First-principles data

We ran BEEF-vdW on kosmochlor (NaCrSi2O6) and found that its elastic constant C33 is 272 GPa, its elastic constant C44 is 66.5 GPa and its elastic constant C66 is 90.7 GPa.
When Zr2Ag [I4/mmm, No. 139] is calculated with AM05, the volume is 20.6 Å³/atom. Measurements on it find a volume of 21.08 Å³/atom (diffraction).
When Li(H2SeO3)(HSeO3) [Pc, No. 7] is calculated with rVV10, the volume is 10.9 Å³/atom. Measurements on it find a volume of 10.82 Å³/atom (diffraction).
When CsH2PO4 [P2_1/m, No. 11] is calculated with revTPSS, the formation energy is -1.77 eV/atom. Experimentally, it has a formation enthalpy of -374 kcal/mol (298 K).
When T′-phase Nd2CuO4 is calculated with DFT-HSE06 (remark: 4f levels left out), the computed least direct gap is 2.79 eV.
We ran rev-vdW-DF2 on GdIr2 [Fd-3m] and found that its formation energy is -0.80 eV/atom. When it is measured, the formation enthalpy is -210 kJ/mol (powder, direct synthesis calorimetry).
When RTP (RbTiO(PO4)) is calculated with r2SCAN+D3, the volume is 13.8 Å³/atom. Experiment gives RbTiO(PO4) (Pna21) a volume of 14.00 Å³/atom (diffraction).
We ran PBE0 on δ-NaAsSe2 and found that its lattice constant a is 5.864 Å, its lattice constant b is 24.800 Å and its lattice constant c is 12.090 Å. Experiment gives it a = 5.83, b = 24.27, c = 11.82 Å (diffraction, on the paper's own axes).
We ran HSE06+D3 on Ru and found that its isotropic shear modulus is 255 GPa, its isotropic Young's modulus is 631 GPa, its isotropic Poisson's ratio is 0.236, its elastic constant C11 is 731 GPa, its elastic constant C12 is 229 GPa and its elastic constant C13 is 211 GPa. In the lab, it shows a shear modulus of 173 GPa (hcp, 298 K, annealed), a Young's modulus of 412 GPa (approximate), a Poisson's ratio of 0.251 (hcp), a C11 of 562.6 GPa (hcp, single crystal, 298 K), a C12 of 188 GPa (hexagonal, single crystal, 298 K) and a C13 of 168.2 GPa (hcp, single crystal, 298 K, adiabatic).
When Cs2PdSe8 [I41/acd] is calculated with LAK, the volume is 35.7 Å³/atom.
When Rb3Nb2AsSe11 [Cc, No. 9] is calculated with r2SCANh, the volume is 30.5 Å³/atom. In the lab, it shows a volume of 29.12 Å³/atom (diffraction).
We ran DFT-PBEsol on Heusler Pd2MnSn and found that its net magnetic moment is 1.02 μB/atom. In the lab, it shows a saturation moment per atom of 1.05 μB (ground state).
We ran DFT-r2SCAN on Tl3PS4 [Pnma, No. 62] and found that its computed least direct gap is 2.45 eV. Experimentally, Tl3PS4 (Pnma) has a band gap of 2.0 eV (from S K emission and absorption edges, error 0.2 eV, X-ray emission and absorption).
We ran rVV10 on pyrite CoS2 and found that its bulk modulus is 115 GPa. In the lab, it shows a bulk modulus of 94 GPa (X-ray diffraction in a diamond anvil cell).
We ran PET-OMATPES (a learned potential that was trained on r2SCAN), at its own relaxed structure and not DFT's on AuSe [C2/m] and found that its volume is 24.8 Å³/atom. Measurements on AuSe (C2/m) find a volume of 23.02 Å³/atom (diffraction).
We ran r2SCAN+rVV10 on L12 FeNi3 [Pm-3m] and found that its isotropic shear modulus is 109 GPa, its isotropic Young's modulus is 280 GPa, its isotropic Poisson's ratio is 0.286, its elastic constant C11 is 306 GPa, its elastic constant C12 is 174 GPa and its elastic constant C13 is 174 GPa. As measured, it has a C11 of 246 GPa (298 K) and a C12 of 148 GPa (298 K).
When LaNiC2 [Amm2, No. 38] is calculated with r2SCAN+D4, the volume is 13.8 Å³/atom.
When orthorhombic SiS2 [Ibam] is calculated with DFT-r2SCAN, the formation energy is -0.76 eV/atom. Experiment gives it a formation enthalpy of -250.6 kJ/mol (298 K).
When B11 ZrAg [P4/nmm] is calculated with vdW-DF3-opt2, the volume is 19.7 Å³/atom. Experimentally, it has a volume of 19.85 Å³/atom (diffraction).
When Na3Sn2ClF6 [R-3c, No. 167] (at the r2SCAN geometry) is calculated with HSE06 with spin-orbit coupling, the computed least direct gap is 4.45 eV.
We ran HSEsol on FeCr2O4 [Fd-3m, No. 227] and found that its formation energy is -2.24 eV/atom. As measured, it has a formation enthalpy of -1444.7 kJ/mol, or -2.139 eV/atom (chromite, 298 K).
When TiAu2 [I4/mmm, No. 139] is calculated with PET-OMat (a learned potential that was trained on PBE), at its own relaxed structure and not DFT's, the volume is 17.1 Å³/atom. In the lab, it shows a volume of 16.74 Å³/atom (diffraction).
We ran DFT-PBE on pyrite-type PtSb2 [Pa-3, No. 205] and found that its volume is 23.5 Å³/atom. When it is measured, the volume is 22.28 Å³/atom (diffraction).
When A15 V3Ge [Pm-3n] is calculated with RPBE, the net magnetic moment is 0.00 μB/atom.